Calculated properties

With WC, we obtain for Fe2SeTe (P-6m2) (remark: doubtful: it includes the strain energy of another functional's geometry) a formation energy of -0.02 eV per atom.
With DFT-r2SCAN, we obtain for the (110) face of tetragonal Li2ClF (P4/mmm, #123) (16.5 Å film) a surface energy of -0.25 J/m².
With DFT-r2SCAN, we obtain for NiAs-type SnCu (P63/mmc, #194) a volume of 18.6 Å³ per atom. Measurements on it find a volume of 19.33 Å³/atom (diffraction).
With DFT-PBE, we obtain for the (010) surface of FeB-type LaSi (Pnma) (5.9 Å film) a theoretical band gap of 0.00 eV. Experiment gives bulk LaSi (Pnma) a band gap of 0 eV (a metal, no gap).
With MACE-MPA-0 (machine-learned potential), we obtain for the (11-20) face of rhombohedral La2WO6 (R-3, #148) (6.4 Å film) a surface energy of 0.78 J/m².
Calculations on Zn substituting for Al in In2GaAlO6 (R3) (1 in 4) with DFT-PBE (remark: doubtful) yield a net spin moment of the cell of 1 μB.
With rev-vdW-DF2, we obtain for I_Te (next to 3 W) in hexagonal WMoTe4 (P-6m2, #187) (under +1% of biaxial strain in the (0001) plane, 1 in 16) a theoretical gap between filled and empty levels of 0.000 eV.
Calculations on AlOF (Pmmn) with PET-OMat-S+D3(BJ) (machine-learned potential) yield a volume of 10.2 Å³ per atom.
Calculations on a sheet of Sb4Se3Te3 (C2/m) (2 layers) with SCAN yield an ionization potential of 4.98 eV.
Calculations on trigonal Ge2Si3C3Sn2 (P3m1, #156) with PET-MAD-S 1.6 (machine-learned potential) yield a formation energy of 0.41 eV per atom.
With CHGNet 0.3.0 (machine-learned potential), we obtain for the (110) face of L10 CoPt (11.3 Å film) a surface energy of 1.28 J/m².
Calculations on the (001) face of rock-salt AgCl (Fm-3m, #225) (10.9 Å film) with DFT (LDA) yield an ionization potential of 5.85 eV. As measured, AgCl (Fm-3m) has an ionisation energy of 6 eV (photoemission threshold).
Calculations on the (110) face of tetragonal NbNO (I41md, #109) (7.0 Å film) with DFT-PBEsol yield an electron affinity of 4.57 eV.
With PBE+D3(BJ), we obtain for monoclinic HfSnS2Se2 (P2/m, #10) a formation energy of -0.90 eV per atom.
Calculations on a sheet of r-BN (R3m) (3 layers) with rev-vdW-DF2 yield a hole mass (harmonic mean over directions) of 1.078 m_e.
Calculations on neutral Se_Mo in trigonal WMoSe4 (P-3m1, #164) (36-atom cell) with r²SCAN+D3(BJ) yield a theoretical gap between filled and empty levels of 0.000 eV.